Calculated properties

At the r2SCAN level, the (100) surface of MgPd8 (I4/mmm) (8.3 Å film) shows a surface energy σ of 1.82 J/m². At the PBEsol level, a neutral N vacancy (6-fold site) in Hf3Zr3TiN8 (R-3m) (60-atom cell) (remark: doubtful) shows a density of states N(E) averaged over approximately E_F ± 0.4 eV of 0.229 states/eV per atom. At the PET-OMat-S (machine-learned potential) level, a neutral As monovacancy (V_As) (site 3 of 8) in monoclinic Al5 As8 Ga3 (No. 6) (32-atom cell, from the pure elements) shows a formation enthalpy of 3.52 eV. According to PBEsol, trigonal Mo4 Nb2 W3 (11-20) (No. 164) (4.5 Å film) has a surface energy σ of 3.08 J/m². At the PBEsol level, the (100) surface of NbVN2 (Imm2) (8.5 Å film) shows a density of states N(E) averaged over approximately E_F ± 0.2 eV of 0.368 states/eV per atom and a spin polarisation near the Fermi level of 13.00 %. According to PBEsol, monoclinic C1 Ge2 La2 Mn2 (010) (No. 12) (4.1 Å film) has a density of states N(E) averaged over approximately E_F ± 0.2 eV of 0.860 states/eV per atom, a spin polarisation near the Fermi level of -9.64 % and a maximum site-projected spin moment of 1.835 μB. According to r2SCAN, LaRu2Al2B (P4/mmm) has a V/N of 16.8 Å³ per atom. In the lab, it shows a volume of 16.73 Å³/atom (295 K, diffraction). According to r2SCAN, orthorhombic Ag1 Cs2 S4 V1 (No. 70) has a calculated band gap of 1.61 eV. At the PBEsol level, the (100) surface of V2Ni3 (Cmcm) (19.0 Å film) shows a density of states N(E) averaged over approximately E_F ± 0.2 eV of 1.101 states/eV per atom, a spin polarisation near the Fermi level of -4.30 % and a maximum site-projected spin moment of 0.800 μB. According to PBEsol, Pd substituting for Cu in La3Cu2Zn7 (C2/m) (1 in 6) has a substitution energy E_sub of -0.96 eV. According to r2SCAN, hexagonal Ga1 La1 Ni1 (No. 194) has a unit-cell parameter a of 4.267 Å and a lattice constant c of 8.108 Å. At the MACE-MPA-0 (machine-learned potential) level, tetragonal Ba1 Cu2 In1 Se4 (No. 121) shows a bulk modulus B_0 of 46 GPa.